{"compound": "Cd3Mg2Se4Te", "space_group": "Imm2", "method": "TM", "enthalpy of formation [eV atom⁻¹]": -0.8}
{"compound": "Tl2FeSe2", "space_group": "Ibam", "method": "r2SCAN", "remark": "not the ground state", "average volume per atom [Å³/atom]": 28}
{"compound": "La2Y3ScSe9", "space_group": "P3m1", "method": "MS1", "remark": "doubtful: it includes the strain energy of another functional's geometry", "enthalpy of formation [eV atom⁻¹]": -1.9}
{"compound": "spinel CoFe2O4", "system": "under 1.5 GPa", "method": "PET-OMat-S (machine-learned potential)", "average volume per atom [Å³/atom]": 11}
{"compound": "Mg3Mn3Se2Te4", "space_group": "P3m1", "method": "TASK", "electron effective mass [m_e]": 2.45}
{"compound": "Ca3AlNSb2", "space_group": "Immm", "method": "MACE-MPA-0 (machine-learned potential)", "bulk modulus [GPa]": 54}
{"compound": "MnGa2Al6", "space_group": "P-62c", "method": "SCAN", "remark": "doubtful: it includes the strain energy of another functional's geometry", "enthalpy of formation [eV atom⁻¹]": 0.0}
{"compound": "Ga2AlN3", "space_group": "C222", "method": "PBEsol+SOC", "computed smallest direct gap [eV]": 2.521, "experiment": "Ga2AlN3 (alloy, P63mc): band gap = 4.09 eV (film, photoluminescence peak)"}
{"compound": "ordered GaP0.5As0.5", "space_group": "Cm", "system": "biaxial ε_∥ = +2%, (010) plane", "method": "PBEsol", "lowest optical-branch frequency at the BZ center (negative for an imaginary mode) [cm^-1]": 65.70}
{"compound": "scheelite-type YVO4", "method": "revTPSS", "remark": "doubtful: it includes the strain energy of another functional's geometry", "enthalpy of formation [eV atom⁻¹]": -2.9}
{"compound": "BaSrPb", "space_group": "P4/nmm", "method": "HSE06", "bulk modulus [GPa]": 22}
{"compound": "ordered Ge1.5Si0.5C", "space_group": "Cm", "system": "under 5 GPa", "method": "PBEsol", "DOS within ~0.2 eV of E_F [states/eV per atom]": 0.125}
{"compound": "Hf2Nb2WC5", "space_group": "R3m", "system": "+1.6% biaxial strain in the (0001) plane, other dimensions held", "method": "TM", "DOS within ~0.2 eV of E_F [states/eV per atom]": 0.278}
{"compound": "Pb2Cd4Se3Te3", "space_group": "Cm", "method": "r2SCAN", "electron effective mass [m_e]": 0.37}
{"compound": "MgSc2Rh", "space_group": "P4/mmm", "method": "r2SCAN", "bulk modulus [GPa]": 71}
{"compound": "FeCo5Li2", "space_group": "I4/mmm", "method": "MACE-MPA-0 (machine-learned potential)", "enthalpy of formation [eV atom⁻¹]": 0.2}
{"compound": "A15 V3Au", "space_group": "Pm-3n", "system": "-2% uniaxial strain along [110]", "method": "HSE06", "computed bandgap [eV]": 0.0, "experiment": "unstrained V3Au (A15, Pm-3n): band gap = 0 eV (a metal, no gap)"}
{"compound": "Cu2ZnGeTe4", "space_group": "I-4", "system": "uniaxial strain ∥ [001]: +1%", "method": "r2SCAN", "⟨ε_⊥⟩ [%]": -0.350}
{"compound": "NbNi3Si2", "space_group": "C2/m", "method": "HSE06", "average volume per atom [Å³/atom]": 12}
{"compound": "V2OH2F2", "space_group": "C2/c", "system": "under +3.6% shear between [010] and [001]", "method": "TASK", "net magnetic moment μ [μB/atom]": 0.6}
{"compound": "NbO2", "space_group": "I41/amd", "system": "-1.5% biaxial strain in the (001) plane", "method": "r2SCAN", "lattice constant a [Å]": 3.952, "lattice parameter c [Å]": 8.849, "density ρ [g/cc]": 6.001, "mean distance to the closest neighbouring atom [Å]": 1.977, "shortest Nb–X distance (X in the first shell) [Å]": 1.977, "longest Nb bond length in the first coordination shell [Å]": 2.165, "experiment": "unstrained NbO2 (tetragonal, I41/a): density = 5.9 g/cm³ (theoretical density)"}
{"compound": "L10 FePt", "system": "under 4 GPa", "method": "PBEsol+DMFT", "largest screened d-shell local moment in the paramagnetic phase [Bohr magnetons]": 2.476, "largest equal-time local magnetic moment of any d shell [Bohr magnetons]": 2.748}
{"compound": "TeCl", "space_group": "P-1", "method": "LDA", "directionally averaged hole effective mass (harmonic mean) [m_e]": 1.823}
{"compound": "NaAg3HfTe4", "space_group": "P-43m", "method": "HSE06", "enthalpy of formation [eV atom⁻¹]": -0.6}